First-principles data

Task: estimate the MACE-MPA-0 (machine-learned potential) result for Sr2SbNbO6 [I4/m, No. 87].
Answer: volume 14.8 Å³/atom

Q: What does MACE-MPA-0 (machine-learned potential) give for Cd6Se5Te [R3, No. 146] (uniaxially strained by -1% along [0001])?
A: The volume is 31.2 Å³/atom.

Task: estimate the r2SCAN meta-GGA result for CsNaCl2 [R-3m].
Answer: electron effective mass 0.43 m_e

Task: estimate the SevenNet-l3i5 (machine-learned potential) result for AlPb2TaO6 [Pmm2, No. 25] (remark: without LO-TO splitting).
Answer: highest zone-center phonon 703 cm-1

Task: estimate the DFT (PBEsol) result for a free-standing 2D crystal of WTeSe (under an in-plane biaxial strain of +1.5%) (remark: without LO-TO splitting).
Answer: highest zone-center phonon 281 cm-1

Q: What does DFT (PBEsol) give for ZrMoP2 [Imm2, No. 44]?
A: The volume is 16.0 Å³/atom.

Task: estimate the r2SCAN meta-GGA result for K2FeTe2O6 [C2/m].
Answer: magnetic moment 0.00 μB/atom

Q: What does PBE+D3(BJ) give for Zn2SO4 [P2/c, No. 13]?
A: The lattice constant a is 5.518 Å, the lattice constant b is 4.403 Å, the lattice constant c is 8.174 Å, the density is 3.803 g/cm³, the mean distance to the nearest neighbour is 1.666 Å and the β of the conventional cell is 94.01 °.

Task: estimate the DFT-LDA result for InBNP [P3m1].
Answer: calculated band gap 0.00 eV

Task: estimate the PW91 result for SrNi2Ge2 [I4/mmm, No. 139].
Answer: calculated band gap 0.00 eV
As measured, SrNi2Ge2 (I4/mmm) has a band gap of 0 eV (ThCr2Si2 type, a metal, no gap).

Q: What does r2SCAN meta-GGA give for V2GeO4F2 [Pnma]?
A: The volume is 11.3 Å³/atom.
As measured, V2GeO4F2 (Pnma) has a volume of 11.33 Å³/atom (diffraction).

Task: estimate the DFT (PBEsol) result for MnFePt4Al2 [R-3m].
Answer: formation energy -0.58 eV/atom

Task: estimate the DFT-LDA result for HfTi2N2O [I4mm] (-4.5% biaxial strain in the (001) plane).
Answer: strain normal to the (001) plane 3.309 %

Task: estimate the r²SCAN+rVV10 result for CdZnO2 [R3m].
Answer: calculated band gap 0.17 eV

Task: estimate the rev-vdW-DF2 result for Sn2SiS4 [P21/c, No. 14] (+4.5% [010] uniaxial strain, lateral dimensions fixed).
Answer: mean distance to the nearest neighbour 2.300 Å, shortest distance from Sn to its first shell of neighbours 2.694 Å and longest distance from Sn to its first shell of neighbours 2.831 Å

Task: estimate the PBE0@PBE result for fersmite (calcium metaniobate) (+1.5% (001) biaxial strain) (remark: doubtful: the step to a band edge, which was taken from another method's bands, may not hold here).
Answer: calculated band gap 6.51 eV